Computed values

germanium monosulfide (GeS) (R3m, No. 160), freestanding sheet, 2 layers | PBE0@PBE | calculated direct band gap: 3.298 eV [experimental value: bulk GeS (Pnma): smallest direct gap 1.59 eV (single crystal, 295 K, photoreflectance)]
Ga$_{3}$N$_{8}$V$_{3}$ (Pm, No. 6) | DFT (PBEsol) | a-axis lattice constant: 7.708 Å | lattice constant b: 3.185 Å | c-axis length: 7.960 Å
HfNi$_{2}$Si$_{2}$ (I4/mmm, No. 139), neutral Hf$_\text{Ni}$, 25-atom cell | DFT (PBEsol) | DOS near E$_{F}$ (about ±0.4 eV): 0.448 states/eV per atom
BiGeTe$_{2}$ (P2/m, No. 10) | PET-MAD-S 1.6 (machine-learned potential) | incompressibility: 49 GPa
GeSe2 (P-3m1), sheet, 4 layers | PBE+D3(BJ) | cleavage energy: 0.40 J/m²
(001)-oriented MoW surface (Imma, No. 74), 4.4 Å film | DFT (PBEsol) | DOS near E$_{F}$ (about ±0.2 eV): 0.858 states/eV per atom
As$_{3}$Ga$_{2}$In (Cm, No. 8) | r2SCAN meta-GGA | mean separation ⟨d⟩ between arsenic and its 4 closest neighbors: 2.520 Å
K$_{2}$MnS$_{2}$ (Ibam, No. 72) | r2SCAN+rVV10 (remark: not the ground state) | highest spin moment of any atom: 4.341 μB [experimental value: ordered moment 2.279 μB (orthorhombic K2MnS2 type, single crystal, for Mn, 4 K, single-crystal neutron diffraction)]